We ran r2SCAN+U+rVV10 on the (012) surface of Ni(NO3)2 (P21/c) and found that its surface energy σ is 0.50 J m-2.

We ran HSE06+D3 on HfCuSb2 (I-42d) and found that its net magnetic moment μ is 0.00 μ_B/atom.

When K5LiIn2NHS5 (P-1) is calculated with r2SCAN+rVV10, the ρ_calc is 2.70 g/cm³, the decomposition energy ΔEd (compound minus competing phases) is 65 meV per atom and the cohesive energy (E_coh) is 3.33 eV/atom.

In experiments on MoO3 (orthorhombic alpha-MoO3, Pnma), the band gap is 3.2 eV. We ran hybrid DFT (HSE06) on MoO3 (molybdenum trioxide) (C2) and found that its calculated band gap Eg is 3.48 eV.

When CuVS3 (Pnma) is calculated with r2SCANh, the heat of formation is -0.74 eV/atom.

When Ba2YNbO6 (Fm-3m) is measured, the highest zone-centre phonon is 806 cm⁻¹ (powder, Raman). We ran r2SCAN, harmonic on cubic double perovskite BYNO and found that its r2SCAN-calculated lowest optical vibrational frequency at Γ (minus sign for imaginary modes) is -79 cm⁻¹, its highest Γ-point phonon frequency without LO-TO splitting (r2SCAN) is 808 cm⁻¹, its r2SCAN frequency of the softest cell-doubling mode (imaginary shown as negative) is -21 cm⁻¹, its r2SCAN most negative phonon frequency (0 if no imaginary modes) is -79 cm⁻¹, its upper limit of the r2SCAN phonon spectrum is 808 cm⁻¹ and its r2SCAN octahedral tilt mode frequency (negative if imaginary) is -79 cm⁻¹.

When CaPd2O5 (P-1) is calculated with DFT (r2SCAN), the ρ_calc is 5.36 g/cm³, the decomposition energy ΔEd (compound minus competing phases) is 32 meV per atom and the cohesive energy (E_coh) is 4.28 eV/atom.

When AuSn2Se4 (R-3m) is calculated with r2SCAN+rVV10, the ρ_calc is 7.40 g/cm³, the cohesive energy (E_coh) is 3.41 eV/atom and the density of states at the Fermi level is 0.21 per eV per atom.

When Cs2RbYH5F (I4mm) is calculated with DFT (r2SCAN), the V/N is 23.4 Å³/atom.

We ran r2SCAN+rVV10 on GaAl2Te3 (C2/m) and found that its ρ_calc is 4.48 g/cm³, its decomposition energy ΔEd (compound minus competing phases) is 2 meV per atom and its cohesive energy (E_coh) is 3.43 eV/atom.

When Ag2TeO3 (P21/c) is measured, the volume is 15.13 Å³/atom (diffraction). We ran HSEsol on Ag2TeO3 (P21/c) and found that its V/N is 15.0 Å³/atom.

When a (010)-oriented surface of WO3 (tungsten trioxide) (P2_1/c) is calculated with r2SCAN+U+rVV10, the surface energy σ is 1.17 J m-2.

We ran DFT (r2SCAN) on HfTi2TaNbC5 (Cm) and found that its ρ_calc is 9.15 g/cm³, its decomposition energy ΔEd (compound minus competing phases) is 21 meV per atom, its cohesive energy (E_coh) is 7.72 eV/atom and its density of states at the Fermi level is 0.26 per eV per atom.

We ran DFT (r2SCAN) on Mg24Zn7RuO32 (Pm-3m) and found that its heat of formation is -2.57 eV/atom.

When Ni5Pt2Ge (Immm) is calculated with DFT (r2SCAN), the ρ_calc is 12.75 g/cm³, the decomposition energy ΔEd (compound minus competing phases) is 35 meV per atom, the cohesive energy (E_coh) is 4.95 eV/atom and the density of states at the Fermi level is 0.63 per eV per atom.

We ran DFT (r2SCAN) on Hf2Te (C2/m) (no spin) and found that its V/N is 24.1 Å³/atom.

We ran DFT (r2SCAN) on a (10-1)-oriented surface of Ca2Bi2O7 (C2/c) and found that its surface energy σ is 0.88 J m-2.

When Mo2N3 (P6_3/mmc) is calculated with r2SCAN+rVV10, the heat of formation is -0.50 eV/atom.

We ran hybrid DFT (HSE06) on BiIn15Mo8O48 (Cmm2) and found that its V/N is 12.3 Å³/atom.

We ran DFT (PBEsol) on TiNi3Zn4 (R-3m) and found that its V/N is 12.4 Å³/atom.

We ran DFT (r2SCAN) on Ba3SiTeSe4 (I4/mcm) and found that its net magnetic moment μ is 0.00 μ_B/atom.

When Ba3PtZrSe2S4 (P2_1/c) is calculated with DFT (r2SCAN), the net magnetic moment μ is 0.00 μ_B/atom.

We ran DFT (r2SCAN) on Na3La(O2)3 (P213) and found that its ρ_calc is 4.04 g/cm³, its decomposition energy ΔEd (compound minus competing phases) is 57 meV per atom and its cohesive energy (E_coh) is 4.04 eV/atom.

When a (321)-oriented surface of Sc4MgRu6As6 (Im-3m) is calculated with DFT (r2SCAN), the surface energy σ is 1.60 J m-2.

When Ho3ScBe4Si4 (P-3m1) is calculated with DFT (r2SCAN), the V/N is 16.6 Å³/atom.

When SrSc4Ru4 (P4/nmm) is calculated with DFT (r2SCAN), the G is 24 GPa and the Young modulus is 64 GPa.

When BiRhS (P213) is measured, the density is 9.88 g/cm³ (pyrite-type derivative, 298 K, X-ray density). When BiRhS (P213) is calculated with r2SCAN+rVV10, the ρ_calc is 9.79 g/cm³, the decomposition energy ΔEd (compound minus competing phases) is -76 meV per atom and the cohesive energy (E_coh) is 4.34 eV/atom.

We ran HSEsol on Mg24HgZn7O32 (P-42m) and found that its calculated band gap Eg is 2.77 eV.

When ThSi2 (P6/mmm) is calculated with r2SCAN+rVV10, the compression modulus is 117 GPa.

When Ni3Rh2CdGa4Pb (P4/nmm) is calculated with DFT (r2SCAN), the V/N is 14.7 Å³/atom.

We ran r2SCAN, quasi-harmonic to first order on LiCuSi2B12 (Pc) and found that its αV/3 at 300 K (r2SCAN) is 5.8 10⁻⁶/K, its r2SCAN average linear TEC in the range 300–1000 K is 8.3 10⁻⁶/K, its thermodynamic Gruneisen parameter γth at T = 300 K from the r2SCAN meta-GGA is 1.19 and its constant-volume thermal pressure coefficient at 300 K from the r2SCAN functional is 3.03 MPa/K.

We ran hybrid DFT (HSE06) on ordered MgTe0.5Se0.5 (I-42d) and found that its calculated band gap Eg is 3.27 eV.